Calculated properties

formula & space group & system & method & calculated E$_g$ [eV] & experiment \\
\hline
GaIr$_3$Mg$_2$ & R-3m & - & MS-PBEl & 0.00 & - \\
LuScTa2O8 & P2 & +1.5% biaxial strain in the (100) plane, other dimensions held & LAK & 4.73 & - \\
Al$_4$CuCo$_2$ & C2/m & - & HSE06 & 0.00 & - \\
CuAl2-type CuIn$_2$ & - & - & WC & 0.00 & - \\
CuInC4N4 & P-43m & - & RS-DDH & 6.35 & - \\
Ge3Te4 & R-3m & - & vdW-DF-cx & 0.00 & - \\
BiSrO$_3$ & C2/m & - & WC & 0.33 & - \\
ordered In$_{0.2}$Al$_{0.8}$P$_{0.8}$As$_{0.2}$ & Imm2 & - & B1WC & 2.03 & - \\
Al$_4$Nb$_2$Lu & I4/mmm & +2% (001) biaxial strain & AM05 & 0.00 & - \\
AgMg$_3$Nb$_6$ & Amm2 & at the lattice parameters of Nb$_6$AgHg$_3$ & HSEsol+SOC & 0.00 & - \\
CrRbF$_3$ & C2/m & - & PBEsol & 0.63 & - \\
Zr3Ga4 & Immm & +1% biaxial strain in the (001) plane & PBEsol & 0.00 & - \\
C$_{20}$H$_{13}$Br$_2$As & P-1 & - & CAM-B3LYP & 6.74 & - \\
GdSF & P4/nmm & - & HSE06+SOC & 1.74 & band gap = 2.53 eV (optical absorption edge) \\
PtRh$_4$Si$_2$ & R-3m & - & AM05 & 0.00 & - \\
GdAgOSe & P4/nmm & on the lattice of LaAgOSe & DSH & 2.00 & - \\
VHf$_2$C$_2$N & Imm2 & at the lattice parameters of Hf$_2$NbC$_2$N & r2SCAN & 0.00 & - \\
SnCoCu$_2$ & F-43m & at the lattice parameters of Au$_2$CoSn & PBEsol & 0.00 & - \\
Ti3Ta2AlC2 & P3m1 & on the lattice of Zr3Ta2AlC2 & TASK & 0.00 & - \\
InY$_5$N$_6$ & P2/m & - & HSEsol & 1.58 & - \\
MoC & F-43m & - & MS2 & 0.00 & MoC (phase not stated): band gap = 0 eV (a metal, no gap) \\
BeZnSe2 & Cm & +1.6% uniaxial strain along [010], other dimensions held & PBEsol & 2.34 & - \\
FeMn & P6mm & - & HSE06 & 0.00 & - \\
Xe & Fm-3m & at 2 GPa & HSE06+D3 & 7.53 & Xe (solid, Fm-3m) at ambient pressure: band gap = 9.3 eV (55 K) \\